Simulation summary

- Ta3Co5 (Cmmm): GGA-PBEsol cell volume per atom 12.7 Å³/atom
- Ag2AuVSe4 (P-42m): AM05+U cell volume per atom 27.8 Å³/atom
- Sc3AgRh2Ge3 (Amm2): GGA-PBEsol cell volume per atom 16.7 Å³/atom
- Cu2HfS3 (P2_1/m): PET-MAD-S 1.6 (machine-learned potential) cell volume per atom 19.1 Å³/atom
- CdZnS2 (Pna21): r²SCAN cell volume per atom 22.3 Å³/atom
- K2IClF2 (I4mm): GGA-PBEsol cell volume per atom 24.7 Å³/atom
- Ni5Ge (Cmmm): SevenNet-0 (machine-learned potential) cell volume per atom 11.2 Å³/atom
- Pt2NiCuAl6 (P3m1): GGA-PBEsol cell volume per atom 15.0 Å³/atom
- Ba4Zn6TlGaSn8 (I-42m): HSE cell volume per atom 26.8 Å³/atom
- La2In (Pnma): SevenNet-0 (machine-learned potential) cell volume per atom 32.8 Å³/atom
- SmAgPb (P6_3mc): GGA-PBEsol cell volume per atom 25.5 Å³/atom
- CaY2AlO (P4/mmm): r²SCAN cell volume per atom 21.3 Å³/atom
- Rb2KCoH6 (Fm-3m): HSE cell volume per atom 14.8 Å³/atom
- In2Al3As5 (Cm): r²SCAN cell volume per atom 24.9 Å³/atom
- Cd3SSe2 (P6_3mc): GGA-PBEsol cell volume per atom 27.0 Å³/atom
- MnFeCo3NiPd2 (C2/m): MACE-MPA-0 (machine-learned potential) cell volume per atom 12.6 Å³/atom
- Y3LuW4N12 (C2): HSE cell volume per atom 15.1 Å³/atom
- Pb3SeTe2 (Pmmn): HSE cell volume per atom 32.8 Å³/atom
- Sc2Ir3Zn (P-3m1): r²SCAN cell volume per atom 15.5 Å³/atom
- Zr6Co4AgAu (I4/mmm): MACE-MPA-0 (machine-learned potential) cell volume per atom 17.6 Å³/atom
- Sn2TeSe (P4/mmm): LDA cell volume per atom 28.6 Å³/atom
- MnNi3 (P6_3/mmc): MEAM (force field) cell volume per atom 11.3 Å³/atom [experiment: MnNi3 (Pm-3m): volume 11.60 Å³/atom (diffraction)]
- Y2CuZn4Ga3 (P-4m2): GGA-PBEsol cell volume per atom 17.2 Å³/atom
- Cu3AgSi2Se6 (P1): GGA-PBEsol cell volume per atom 21.3 Å³/atom
- Ra2TeF2 (I4/mmm): PET-MAD-S 1.6 (machine-learned potential) cell volume per atom 31.1 Å³/atom
- Ni3Sn4 (P-1): MACE-MPA-0 (machine-learned potential) cell volume per atom 18.3 Å³/atom [experiment: Ni3Sn4 (C2/m): volume 17.86 Å³/atom (diffraction)]
- Pd4Au3Al (I4/mmm): EAM (force field) (remark: doubtful: it relaxed to a cell whose proportions differ from the given one's by over 8%) cell volume per atom 15.8 Å³/atom
- Zr3TiNb2Sn2Pb (Amm2): PET-OMat-S (machine-learned potential) cell volume per atom 21.6 Å³/atom
- Mg2CdZnO4 (P3m1): HSE cell volume per atom 12.9 Å³/atom
- cubic BaSnO3 (Pm-3m): CHGNet 0.3.0 (machine-learned potential) cell volume per atom 14.7 Å³/atom [experiment: volume 13.87 Å³/atom (diffraction)]
- CoIrSb2P2 (Pc): r²SCAN cell volume per atom 17.5 Å³/atom
- Mg4NiCu (P4/mcc): r²SCAN cell volume per atom 17.3 Å³/atom